[r²SCAN+rVV10] AlF3(10−10) with a NiAl(110) overlayer: interlayer distance at the interface = 2.49 Å
[r²SCAN+rVV10] cubic BAs(110) on top of rock-salt TbN(100): work of separation (WoS) = 0.571 J/m2, shortest interatomic distance across the interface = 3.08 Å, interface dipole potential = 0.943 eV
[r²SCAN+rVV10 with HSE06 band edges] P63mc CdS(10-10) on I4/mmm La2O2Te(101): VBO (CdS − La2O2Te) = -1.37 eV, CBO (CdS − La2O2Te) = -1.79 eV
[r²SCAN+rVV10] cubic TiN(100) on top of cubic AgCl(100): shortest interatomic distance across the interface = 2.53 Å, interface dipole potential = -1.81 eV
[r²SCAN+rVV10] rhombohedral AlF3(0001) on top of foordite SnNb2O6(001): work of separation (WoS) = 1.32 J/m2, shortest interatomic distance across the interface = 1.73 Å, interface dipole potential = 2.61 eV
[r²SCAN+rVV10, for its lowest face] orthorhombic molybdenum carbide Mo2C (Pbcn): E_surf = 3.09 J/m2, electron work function = 4.00 eV [experimental value: Mo2C (phase not stated): work function = 4.74 eV]
[r²SCAN+rVV10] rhombohedral KErS2(0001) on top of trigonal SnSe2(0001): work of separation (WoS) = 0.486 J/m2, shortest interatomic distance across the interface = 3.44 Å, interface dipole potential = -3.88 eV
[r²SCAN+rVV10] tetragonal calcium carbide CaC2 (I4/mmm): atomic volume = 15.7 Å3/atom [experimental value: CaC2 (P-1): volume = 16.32 Å³/atom (diffraction)]
[r²SCAN+rVV10 with HSE06 band edges] tetragonal MgF2(100) deposited on rhombohedral ZnCO3(10-14): VBO (MgF2 − ZnCO3) = -2.97 eV, CBO (MgF2 − ZnCO3) = 0.818 eV
[r²SCAN+rVV10 with HSE06 band edges] bilayer with MoSSe on top of PdSe2 (remark: this method failed a lab check: barrier for holes): VBO (PdSe2 − MoSSe) = -0.363 eV
[r²SCAN+rVV10 with HSE06 band edges] bilayer with SbI3 on top of PtSeTe: CBO (SbI3 − PtSeTe) = -0.302 eV
[r²SCAN with HSE06 band edges] CdZnTe2(110) contacted by CoSi2 (remark: this method failed a lab check: a barrier's change between two contacts on one III–V crystal; this method failed a lab check: a barrier's change between two nitrides or other such compounds on Si or Ge): electron Schottky barrier = 0.469 eV, hole Schottky barrier = 1.01 eV
[r²SCAN+rVV10] cubic SrTiO3(100) on top of rhombohedral MoS2(0001): work of separation (WoS) = 0.513 J/m2, shortest interatomic distance across the interface = 2.85 Å, interface dipole potential = 0.246 eV
[r²SCAN+rVV10] bcc Nb(100) on top of tetragonal CaMoO4(001) (remark: this method failed a lab check: work of separation): work of separation (WoS) = 2.34 J/m2
[HSE06 with r²SCAN's spin-orbit shift] In2Se3-tet on GaGeTe: calculated band gap Eg of GaGeTe = 1.58 eV, calculated band gap Eg of In2Se3-tet = 1.50 eV
[r²SCAN+rVV10] hexagonal TaSi2(10-10) on top of bcc W(110): work of separation (WoS) = 4.39 J/m2, shortest interatomic distance across the interface = 2.38 Å, work function difference (TaSi2 minus W) = -0.490 eV
[HSE06 with r²SCAN's spin-orbit shift] bilayer with MoSeTe on top of Mo0.25W0.75Se2: calculated band gap Eg of Mo0.25W0.75Se2 = 1.74 eV, calculated band gap Eg of MoSeTe = 1.59 eV
[r²SCAN+rVV10] orthorhombic Ba2ZnAs2(110) on top of rhombohedral Ba2PCl(0001): work of separation (WoS) = 0.453 J/m2, shortest interatomic distance across the interface = 3.04 Å, interface dipole potential = -0.748 eV
[r²SCAN+rVV10] cubic BeS(110) on top of hexagonal CdSe(11-20): work of separation (WoS) = 0.240 J/m2, shortest interatomic distance across the interface = 2.29 Å, interface dipole potential = 0.363 eV
[r²SCAN with HSE06 band edges] ZrO2 with a Ti3Al overlayer (remark: a learned potential made the glass; doubtful): hole Schottky barrier = 4.17 eV
[r²SCAN+rVV10] fcc Pt(111) on top of rhombohedral Ga2O3(0001) (remark: this method failed a lab check: work of separation): work of separation (WoS) = 1.58 J/m2
[r²SCAN+rVV10] P63/mmc C(0001) on Fdd2 Au2O3(010), fit 2: shortest interatomic distance across the interface = 2.66 Å, interface dipole potential = -1.90 eV
[r²SCAN+rVV10] P-62m SrP(10-10) on I4/mmm Sr2TiO4(001): work of separation (WoS) = 0.841 J/m2, shortest interatomic distance across the interface = 2.55 Å, interface dipole potential = 1.24 eV
[derived from HSE06 and from an estimate of the branch point (r²SCAN)] Tl3In5Se8 (P422): EBP − E_VBM (shifted) = 0.454 eV
[r²SCAN+rVV10] monolayer GeS supported on Zr(10-10) (remark: the sheet didn't stay whole): unrelaxed work of separation W_sep = 6.14 J/m2, equilibrium interlayer distance deq = 1.08 Å, WF of the contact = 3.71 eV, vacuum level with the sheet relative to that without it = 1.05 eV
[r²SCAN+rVV10] D03 LaMg3(110) on top of bcc W(110), lattice match 2: work of separation (WoS) = 2.87 J/m2, shortest interatomic distance across the interface = 2.75 Å, work function difference (LaMg3 minus W) = -1.45 eV
[r²SCAN+rVV10] cubic RhSi(110) on top of bcc W(110): work of separation (WoS) = 4.13 J/m2, shortest interatomic distance across the interface = 2.38 Å, work function difference (RhSi minus W) = 0.185 eV
[r²SCAN+rVV10] P63/mmc Cr2AlC(0001) on I4/mmm BaO2(001) (remark: this method failed a lab check: work of separation): work of separation (WoS) = 4.63 J/m2
[r²SCAN with hybrid band edges] amorphous Ta0.7Al0.3O2.2 on 4H-SiC (remark: a learned potential made the glass; this method failed a lab check: barrier for electrons): electron injection barrier = 0.314 eV
[r²SCAN+rVV10] monoclinic Lu2WO6(001) on top of orthorhombic YAlO3(001), lattice match 2: work of separation (WoS) = 2.41 J/m2, shortest interatomic distance across the interface = 1.84 Å, interface dipole potential = -0.111 eV
[DFT (r2SCAN)] cubic zirconium niobium carbide ZrNb3C4 (Pm-3m): bulk elastic modulus = 290 GPa
[r²SCAN+rVV10] hexagonal Zn(0001) on top of rhombohedral KSmS2(10-14) (remark: this method failed a lab check: work of separation): work of separation (WoS) = 0.627 J/m2